| Formula | Space group | Case | experiment | Theory | Remark | Cell volume per atom [Å^3/atom] |
|---|---|---|---|---|---|---|
| O6 Pb2 Sn1 Zr1 | #25 | - | - | GGA-PBE | - | 15 |
| ordered Sn0.125Si0.375Ge0.5 | #215 | - | - | GGA-PBE | - | 24 |
| O4 Sc1 Ta1 | #65 | +1.6% biaxial strain parallel to (001) | - | GGA-PBEsol | - | 12 |
| Hf1 Si4 Ta1 Zr2 | #25 | - | - | GGA-PBE | - | 18 |
| Ge1 S1 Se1 Zn1 | #187 | - | - | rev-vdW-DF2 | - | 27 |
| Co4 Ru1 | #139 | at 3 GPa | - | PET-OMat-S (machine-learned potential) | - | 11 |
| 3R graphite (C) | - | starting from the C2/m structure | volume 8.74 Å³/atom (diffraction) | LDA | - | 8 |
| Mg1 Mn1 Se2 | #164 | - | - | GGA-PBE | not the ground state | 21 |
| Ge1 Pt6 Si2 | #174 | - | - | PET-OMat-S (machine-learned potential) | - | 15 |
| ordered Hg0.25Zn0.75Se0.5Te0.5 | #25 | uniaxial strain ε = +1% along [100] | - | PET-MAD-S 1.6+D3(BJ) (machine-learned potential) | - | 27 |
| Al6 Cu3 Ir1 Ru4 | #38 | - | - | GGA-PBEsol | - | 13 |
| ordered AlP0.25As0.75 | #121 | - | - | MACE-MPA-0 (machine-learned potential) | - | 23 |
| Zr2TiSiO8 | Cmm2 | - | - | GGA-PBEsol | - | 11 |
| Ba1 Li4 N2 | #141 | +1% biaxial strain parallel to (110) | - | PET-OMat-S (machine-learned potential) | - | 15 |
| YAl5N6 | P-3m1 | - | - | PET-MAD-S 1.6 (machine-learned potential) | - | 9 |
| Co6 Ge3 Si3 Zr1 | #187 | - | - | SevenNet-0 (machine-learned potential) | - | 13 |
| Hf1 O6 Pb2 Sn1 | #12 | - | - | vdW-DF-cx | - | 14 |
| As3 Br2 Ca6 Cl1 | #157 | - | - | PBE+D3(BJ) | - | 30 |
| Se4 Sn1 Te1 Zn4 | #160 | - | - | rev-vdW-DF2 | - | 26 |
| CO2 | C2 | - | CO2 (Pa-3): volume 14.82 Å³/atom (150 K, diffraction) | GGA-PBEsol | - | 9 |
| H3 O9 P3 Sc2 | #176 | -0.75% biaxial strain parallel to (0001) | unstrained H3 O9 P3 Sc2 (P63/m): volume 13.52 Å³/atom (293 K, diffraction) | r²SCAN | - | 14 |
| In6PAs4Sb | P3m1 | +2.4% uniaxial strain along [0001] | - | GGA-PBE | - | 31 |
| PdSe2O5 | C2/c | -2% biaxial strain in the (010) plane | unstrained PdSe2O5 (C2/c): volume 14.49 Å³/atom (193 K, diffraction) | LDA | - | 13 |
| C2 Ta3 | #194 | - | - | GGA-PBEsol | - | 13 |